compound, space group, case, functional, remark, volume [Å³/atom], observed
HfTiZn4Al2, "P-6m2, #187", -, DFT-PBEsol, -, 15.8, -
AlB2P3, P3m1, -, PET-MAD-S 1.6 (machine-learned potential), -, 14.3, -
Mg3Ca, "I4/mmm, #139", -, optPBE-vdW, -, 27.1, -
Pb3S2Se, "I4/mmm, #139", under 1 GPa, DFT-HSE06, -, 27.0, -
HfZr3Au4Al4, Imm2, -, DFT-PBEsol, doubtful: it relaxed to a cell whose proportions differ from the given one's by over 8%, 18.0, -
YCuMnGe2, "I-4m2, #119", uniaxially strained by -1.5% along [110], DFT-r2SCAN, -, 17.3, -
KAgF2, "P63/mmc, #194", under biaxial strain of -3% in the (11-20) plane, vdW-DF-cx, -, 16.3, -
Cu3Se2, "R32, #155", -, MACE-MPA-0 (machine-learned potential), -, 17.4, Cu3Se2 (P-421m): volume = 17.56 Å³/atom (diffraction)
Zn2CdO3, "Immm, #71", -, DFT-PBEsol, -, 12.3, -
NbWCN, "Pm, #6", -, MACE-MPA-0 (machine-learned potential), -, 10.7, -
GeSi3, R-3, -0.5% biaxial strain in the (0001) plane, Tersoff (force field), -, 18.8, -
LaY2LuO6, "P3m1, #156", -, AM05, -, 13.8, -
LaAu2ZnAl2, "P-3m1, #164", -, TM, -, 19.7, -
SnPb2SiO8, "Immm, #71", -, DFT (LDA), -, 11.7, -
Al3NPAs, "P3m1, #156", -, r2SCAN+D4, -, 17.4, -
Fr3At2IBr3Cl3, Cm, -, DFT-PBEsol, -, 38.3, -